Computed values

* monoclinic dicalcium pyrophosphate (Ca₂P₂O₇) [C2/m, monoclinic]: PBEsol static relative permittivity 7.8 [experimental value: Ca2P2O7 (α, P21/c): static permittivity 7.8 (ceramic, microwave frequency)]
* tetragonal cuprous aluminum chloride (CuAlCl₄) [I4̄, tetragonal]: PBEsol lowest ω_opt(Γ) (< 0 if imaginary) 56.41 cm^-1, mean clamped-ion dielectric constant 3.095, mean long-wavelength refractive index 1.759, optical anisotropy Δn (ne − no) 0.044
* tetragonal Ag₃Cu [P4/mmm, tetragonal]: TPSS DOS near EF (about ±0.2 eV) 0.267 states/eV per atom, average electron speed at the Fermi level 11.77 10⁵ m/s
* tetragonal HfGa₂Al [I4/mmm, tetragonal]: r2SCAN computed Eg 0.00 eV
* orthorhombic Cd₂Mg₂STe₃ [Amm2, orthorhombic]: PBEsol harmonic mean of the directional hole effective masses 0.289 m_e, VRH shear modulus G 13.55 GPa, VRH-averaged elastic modulus E 36.67 GPa, highest Γ-point phonon frequency of the simulation cell 284.6 cm^-1, Poisson's ratio (Voigt–Reuss–Hill average) 0.353, longitudinal wave speed cL in a polycrystal 3.595 km s⁻¹
* CoAgSn2 [P-3m1]: PBEsol formation energy from the elements -0.04 eV/atom
* trigonal BaSbBiO₆ [P312, trigonal]: PET-MAD-S 1.6+D3(BJ) (machine-learned potential) (remark: without LO-TO splitting) highest Γ-point phonon frequency 632 cm^-1
* trigonal BaCu₂GeS₄ [P3₁21, trigonal], under 3 GPa: r2SCAN-L computed direct band gap 1.466 eV [experimental value: BaCu2GeS4 (P3121) at ambient pressure: band gap 2.47 eV (powder)]